matlockite PbFCl (P4/nmm): calculated and measured properties

Volume. Calculations give 18.98 Å³/atom with DFT-LDA, 20.99 Å³/atom with DFT (PBE), 21.07 Å³/atom with SevenNet-0 (machine-learned potential), 21.12 Å³/atom with SevenNet-l3i5 (machine-learned potential) and 20.87 Å³/atom with revPBE+D3(BJ). Experiment gives 20.32 Å³/atom (diffraction) and 20.40 Å³/atom (diffraction).

Lattice constant c. Calculations give 7.066 Å with DFT-LDA. Measurements give 7.23 Å (matlockite, 299 K, X-ray diffraction) and 7.226 Å (matlockite).

Formation energy. Calculations give -1.839 eV/atom with SevenNet-l3i5 (machine-learned potential), -1.8 eV/atom with DFT (PBE), -1.993 eV/atom with DFT-LDA and -1.957 eV/atom with revPBE+D3(BJ). In the lab it is -534.7 kJ/mol, or -1.847 eV/atom (formation enthalpy, 298 K) and -534 kJ/mol, or -1.84 eV/atom (formation enthalpy, tetragonal).

Density. Calculations give 7.621 g/cm³ with DFT-LDA. Experiment gives 7.05 g/cm³ (matlockite), 7.12 g/cm³ (matlockite, measured specific gravity) and 7.111 g/cm³ (matlockite, calculated from cell, X-ray).

Band gap. Calculations give 3.20 eV with DFT-LDA, 3.50 eV with MS2, 3.61 eV with revPBE+D3(BJ), 3.40 eV with DFT (PBE), 3.23 eV with DFT (PBEsol), 4.14 eV with LAK, 5.13 eV with GW (G0W0@PBE) and 4.35 eV with HSE06@PBE. Measurements give 5.2 eV (single crystal, reflection spectroscopy) and 4.59 eV (optical gap, single crystal, transmission edge).

Lattice constant a. Calculations give 4.015 Å with DFT-LDA. Experiment gives 4.106 Å (matlockite, 299 K, X-ray diffraction).